Computed values

Formula  Symmetry  Case  Method  Remark  Result  lab value
tetragonal GeLa$_{4}$S$_{3}$  I4/mmm  -  r2SCAN  -  volume per atom 27 Å³/atom  -
(10$\bar{1}$7) ζ-N$_{3}$Ti$_{4}$ surface  -  -  r2SCAN  -  specific surface energy 1.7 J/m²  -
Mg3HgS4  Pmn21  temperature: 300  HSE06  -  largest principal value of the lattice thermal conductivity tensor at room temperature (HSE06, phonon BTE) 5.07 W/(m·K); average isotopically pure lattice thermal conductivity at room temperature (BTE, HSE06) 4.80 W/(m·K); relative contribution of four-phonon processes to the scattering of heat-carrying modes at room temperature, from the Boltzmann transport equation with HSE06 17.3 %; cutoff MFP giving half of the total lattice thermal conductivity at room temperature by the BTE with the HSE06 hybrid functional 80.0 nm; aa component of the lattice thermal conductivity tensor at room temperature (phonon Boltzmann equation, DFT-HSE06) 5.07 W/(m·K); κ$_{lat}$ along the b axis at room temperature from the phonon Boltzmann equation in HSE06 4.06 W/(m·K)  -
quadruple perovskite Cr$_{4}$Cu$_{3}$LaO$_{12}$  -  temperature: 300  Boltzmann equation in PET-OMat, on a structure that the potential relaxed and DFT didn't  without scattering by spins  Tr(κ$_{L}$)/3 at room temperature (BTE, ML interatomic potential) 17.51 W/(m·K); phonon thermal conductivity in the direction of highest conductivity at room temperature from Boltzmann transport calculations with an ML potential 17.51 W/(m·K); MLIP-BTE phonon thermal conductivity at room temperature, minimised over all directions 17.51 W/(m·K); ratio of largest to smallest principal lattice thermal conductivity at room temperature from the phonon Boltzmann equation with a machine-learnt potential 1.00; directionally averaged lattice thermal conductivity κ$_{L}$ of the isotopically pure crystal at room temperature from the phonon BTE with an ML potential 17.64 W/(m·K); MLIP lattice thermal conductivity in the a direction at room temperature from the phonon BTE 17.51 W/(m·K)  -
(510) monoclinic Co$_{7}$Fe$_{3}$ surface  C2/m  -  r²SCAN+rVV10  -  workfunction 5.0 eV  -
tetragonal As$_{4}$BeSi$_{2}$Zn  I$\bar{4}$  -  phonons at Γ and the response to a field (r²SCAN)  -  static dielectric constant used in AMSET 11.6; effective polar optical phonon energy ħω_po 43 meV  -
tetragonal Ba$_{3}$CoO$_{5}$  P4/ncc  -  r2SCAN  -  calculated energy gap 0.9 eV  -
rhombohedral C$_{3}$Cr$_{2}$Ta$_{2}$  R$\bar{3}$m  wavelength: 555, thickness: 200  PBEsol, for the best-conducting or the mean polarisation  above a zero of ε1 at 0.84 eV that is too damped to count  lowest plasmon resonance energy (max-conductivity or avg. polarization) 11.83 eV  -
(10$\bar{1}$4) rhombohedral N$_{2}$ScTa surface  R$\bar{3}$m  -  r2SCAN  -  workfunction 2.5 eV  -
tetragonal AlCuS$_{4}$Sn  P4$_{1}$22  -  r²SCAN+rVV10  -  volume per atom 19 Å³/atom  -
orthorhombic Ag$_{2}$FeS$_{4}$Si  Pmn2$_{1}$  -  r2SCAN  -  density 4.28 g/cm3; decomposition energy (negative if stable) 15 meV per atom; E$_{coh}$ 3.85 eV atom⁻¹  Ag2FeS4Si (monoclinic): density = 4.242 g/cm³ (single crystal, calculated from X-ray cell)
HoPtSb  F-43m  -  r²SCAN+rVV10  -  volume per atom 23 Å³/atom  -
tetragonal CuInS$_{4}$Si  I$\bar{4}$  -  strained cells' stresses (r²SCAN+rVV10)  -  longitudinal modulus used as AMSET input 81 GPa  -
orthorhombic GaNdO$_{3}$  Pnma  -  r²SCANh  -  volume per atom 11 Å³/atom  volume = 11.44 Å³/atom (diffraction)
tetragonal CdGe$_{2}$P$_{4}$Zn  I$\bar{4}$  -  r²SCAN+rVV10  -  density 4.43 g/cm3; decomposition energy (negative if stable) 12 meV per atom; E$_{coh}$ 3.37 eV atom⁻¹  -
monoclinic As$_{3}$Cd$_{2}$Ge$_{2}$P  C2  -  Boltzmann equation in r²SCAN+rVV10  -  wave-like tunneling fraction of the lattice thermal conductivity at room temperature from the Boltzmann transport equation with r2SCAN 1.00 %; κ$_{L}$ anisotropy (max/min) at room temperature from the r²SCAN phonon BTE 1.07; r2SCAN BTE phonon thermal conductivity κ$_{ph}$ in the direction of poorest heat conduction at room temperature 6.85 W/(m·K); r2SCAN BTE mode-averaged phonon linewidth normalized by frequency at room temperature 1.20 %; direction-averaged lattice thermal conductivity κ$_{L}$ at room temperature from dispersion-corrected r2SCAN 7.2 W/(m·K)  -
(112) tetragonal AgCu$_{2}$SbTe$_{4}$ surface  I$\bar{4}$2m  -  r²SCAN+rVV10  -  specific surface energy 0.4 J/m²  -
orthorhombic C$_{4}$NbTa$_{3}$  Cmmm  -  r2SCAN  -  phonon-limited resistivity at room temperature along the most conductive direction (r2SCAN) 21.70 micro-ohm cm; resistivity anisotropy ρ$_{max}$/ρ$_{min}$ (r2SCAN) 1.11; phonon-limited resistivity at 77 K from the Ziman formula (r2SCAN) 3.45 micro-ohm cm; phonon-limited (1/ρ)(dρ/dT) at room temperature from r2SCAN 0.393 % per K; electron transport lifetime τ$_{tr}$ at room temperature (Drude model, r2SCAN) 3.9 fs; plasma energy ħω_p (r2SCAN) 7.42 eV  -
orthorhombic As$_{2}$Cs$_{2}$Pd  Cmcm  -  HSE06  -  formation energy from the elements -0.6 eV atom⁻¹  -
monoclinic Li$_{2}$NiO$_{3}$  C2/m  -  r2SCAN  -  bulk modulus K 134 GPa  -
orthorhombic DyGeMn  Pnma  -  r2SCAN  -  volume per atom 20 Å³/atom  volume = 19.43 Å³/atom (diffraction)
Li5PSe4Cl2  Cm  -  HSE06  -  calculated energy gap 3.1 eV  -
cubic CdS$_{4}$Zn$_{3}$  P$\bar{4}$3m  -  r2SCAN  -  average sound velocity v$_{m}$ 2.87 km/s; maximum sound velocity over all directions 5.42 km/s; lowest elastic wave velocity along any direction 2.01 km/s; polycrystalline acoustic impedance 22.0 MRayl; Cahill–Watson–Pohl κ$_{L}$,min at room temperature 0.69 W/(m·K)  -
zinc-blende GaN  -  -  G0W0 from r²SCAN, with spin-orbit coupling where it matters, averaged at 300 K, over all directions  -  average hole effective mass (G0W0) 0.936 m_0  GaN (hexagonal, P63mc): hole mass = 0.8 m_e (300 K)
(061) orthorhombic Mg$_{3}$Ni$_{2}$Tb$_{2}$ surface  Cmmm  spin-restricted  r2SCAN  -  workfunction 3.4 eV  -
orthorhombic Co$_{2}$Ga$_{3}$Y  Cmcm  -  r2SCAN  -  shear modulus 52 GPa; Young's modulus 135 GPa  -
(211) tetragonal Si$_{2}$Ta$_{3}$ surface  P4/mbm  -  r²SCAN+rVV10  -  workfunction 4.3 eV  -
ZB AsGa  -  -  G0W0 from r²SCAN, with spin-orbit coupling where it matters, averaged at 300 K, over all directions  -  average hole effective mass (G0W0) 0.386 m_0  hole mass = 0.45 m_e (300 K)
(010) orthorhombic AuGd surface  Cmcm  -  r2SCAN  -  workfunction 3.2 eV  -
(110) CsCl-type HfOs surface  -  -  r2SCAN  -  specific surface energy 2.8 J/m²  -
rhombohedral Fe$_{3}$IrZr$_{2}$  R$\bar{3}$m  -  r2SCAN  -  formation energy from the elements -0.4 eV atom⁻¹  -
KAg₃Zn₂  Cmcm, no. 63  -  r2SCAN  -  total magnetic moment per atom 0.0 μB per atom  -